Computed values

With optB88-vdW, we obtain for fcc Ca in Fm-3m a magnetization M of 0.0 μB per atom.
With DFT (LDA), we obtain for magnesite (MgCO$_3$) a calculated bandgap of 5.0 eV.
With HSE06+D3, we obtain for orthorhombic CsPbBr$_3$ a static relative permittivity of 18. In the lab, it shows a static permittivity of 20.5 (MHz dielectric measurement).
With B3LYP, we obtain for MgO a static relative permittivity of 11. When MgO (Fm-3m) is measured, the static permittivity is 10 (NaCl type, at 1 MHz).